Calculated properties

Q: What does r2SCAN give for Si substituting for C (Si_C) in triclinic RbC₂O₂ (#2) (1 out of 12)?
A: The computed max. energy gap near E_F is 2.726 eV and the computed HOMO-LUMO gap is 2.726 eV.

Task: estimate the DD-RSH-CAM result for a neutral vacant Al site (Va_Al) (site 3 of 4) in monoclinic ordered Ga₀.₂Al₀.₈N (#8) (50-atom supercell) (remark: doubtful).
Answer: computed max. energy gap near E_F 2.163 eV

Task: estimate the HSE06 result for tetragonal LiBaOH (#129).
Answer: computed max. energy gap near E_F 3.295 eV and computed HOMO-LUMO gap 3.295 eV

Q: What does HSE06 give for Ga substituting for Sn in MgSnPAs (I212121) (1 in 8)?
A: The computed max. energy gap near E_F is 1.689 eV and the computed HOMO-LUMO gap is 0.000 eV.

Task: estimate the HSE06 result for Br substituting for P (Br_P) in chalcopyrite MgGeP₂ (1 out of 16).
Answer: computed max. energy gap near E_F 1.009 eV and computed HOMO-LUMO gap 0.806 eV
When undoped MgGeP2 (sphalerite, F-43m) is measured, the band gap is 2.0 eV.

Q: What does HSE06 give for In substituting for Mg (In_Mg) in tetragonal MgHgSi₂P₄ (#82) (1 out of 8)?
A: The computed max. energy gap near E_F is 2.015 eV and the computed HOMO-LUMO gap is 0.000 eV.

Task: estimate the HSE06 result for a neutral Sb vacancy (site 3 of 3) in a sheet of Sb6STe8 (30-atom cell).
Answer: computed max. energy gap near E_F 1.147 eV and computed HOMO-LUMO gap 0.000 eV

Q: What does DSH give for a neutral vacant H site (Va_H) (site 3 of 3) in tetragonal RbKCaH₄ (#107) (35-atom supercell)?
A: The computed max. energy gap near E_F is 3.006 eV, the computed HOMO-LUMO gap is 2.790 eV, the M_tot per cell is 1 Bohr magnetons and the max. atomic spin moment m_s is 0.041 Bohr magnetons.

Task: estimate the LDA result for Li substituting for Mg in Mg2C3 (C2/m) (1 in 24).
Answer: computed max. energy gap near E_F 1.286 eV and computed HOMO-LUMO gap 0.000 eV

Task: estimate the HSE06 result for Zn substituting for Al (Zn_Al) (site 1 of 2) in rhombohedral Ba₂AlTaO₆ (#166) (1 out of 4).
Answer: computed max. energy gap near E_F 4.579 eV, computed HOMO-LUMO gap 0.000 eV, M_tot per cell 1 Bohr magnetons and max. atomic spin moment m_s 0.115 Bohr magnetons

Q: What does HSE06 give for tetragonal CuGaSnSe₄ (#82)?
A: The computed max. energy gap near E_F is 1.558 eV and the computed HOMO-LUMO gap is 1.558 eV.
In the lab, CuGaSnSe4 (tetragonal) shows a band gap of 1.42 eV.

Task: estimate the PBEsol0 result for a neutral vacant O site (Va_O) (site 1 of 2) in orthorhombic ordered Mg₀.₂₅Zn₀.₇₅O (#63) (32-atom supercell).
Answer: computed max. energy gap near E_F 3.644 eV and computed HOMO-LUMO gap 3.644 eV
In the lab, Mg0.25Zn0.75O (alloy, wurtzite, P63mc) shows a band gap of 3.8 eV (film, 300 K, optical absorption).

Q: What does PBEsol give for orthorhombic Al₂B₃N₅ (#44)?
A: The computed max. energy gap near E_F is 2.917 eV and the computed HOMO-LUMO gap is 2.917 eV.

Q: What does B3LYP give for tetragonal Ba₃Sr₅Ti₈O₂₄ (#123)?
A: The computed max. energy gap near E_F is 3.518 eV and the computed HOMO-LUMO gap is 3.518 eV.

Q: What does CAM-B3LYP give for S substituting for O (S_O) (site 2 of 3) in orthorhombic ordered Hf₀.₂₅Ti₀.₇₅O₂ (#71) (1 out of 32)?
A: The computed max. energy gap near E_F is 5.510 eV and the computed HOMO-LUMO gap is 5.510 eV.

Q: What does HSE06 give for Zr substituting for Ca (Zr_Ca) in orthorhombic Ca₂SnO₄ (#55) (1 out of 8)?
A: The computed max. energy gap near E_F is 2.300 eV and the computed HOMO-LUMO gap is 1.574 eV.
In the lab, undoped Ca2SnO4 (Pbam) shows a band gap of 5.05 eV.

Task: estimate the r2SCAN+D3(BJ) result for wolframite-type ScNbO₄ (#13).
Answer: computed max. energy gap near E_F 4.007 eV and computed HOMO-LUMO gap 4.007 eV
When it is measured, the optical gap is 4.8 eV (from a fit with excitons, not a Tauc plot, at room temperature, by diffuse reflectance, on a powder).

Task: estimate the r2SCAN result for neutral Ar at an interstitial site (Arᵢ) in trigonal Nb₆Mn₃O₁₁ (#164) (40-atom supercell) (remark: not the ground state).
Answer: computed max. energy gap near E_F 0.300 eV and computed HOMO-LUMO gap 0.300 eV

Q: What does HSE06 give for alpha-NaVO₃ (#15)?
A: The computed max. energy gap near E_F is 4.870 eV and the computed HOMO-LUMO gap is 4.870 eV.
In experiments on it, the band gap is 3.1 eV (powder, 295 K, diffuse reflectance).

Task: estimate the DSH result for Rh substituting for Al (Rh_Al) in monoclinic WAlO₄ (#12) (1 out of 6).
Answer: computed max. energy gap near E_F 2.560 eV and computed HOMO-LUMO gap 2.560 eV

Task: estimate the HSE12 result for cubic LiZrPdIn (#216).
Answer: computed max. energy gap near E_F 0.925 eV and computed HOMO-LUMO gap 0.925 eV

Q: What does HISS give for Mn substituting for Ge in GeAs2Te4 (R-3m) (1 in 4)?
A: The computed max. energy gap near E_F is 0.751 eV, the computed HOMO-LUMO gap is 0.751 eV, the M_tot per cell is 5 Bohr magnetons and the max. atomic spin moment m_s is 4.617 Bohr magnetons.

Task: estimate the PBEsol result for a neutral O vacancy (site 2 of 3) in Li5NbO5 (C2/c) (44-atom cell).
Answer: computed max. energy gap near E_F 2.439 eV and computed HOMO-LUMO gap 1.237 eV

Task: estimate the HSE06 result for P substituting for O (P_O) (next to 1 Ca, 1 O and 2 Zr) in orthorhombic CaZr₂TeO₈ (#65) (P doping level: 12.5%).
Answer: computed max. energy gap near E_F 0.851 eV, computed HOMO-LUMO gap 0.000 eV, M_tot per cell 1 Bohr magnetons and max. atomic spin moment m_s 0.380 Bohr magnetons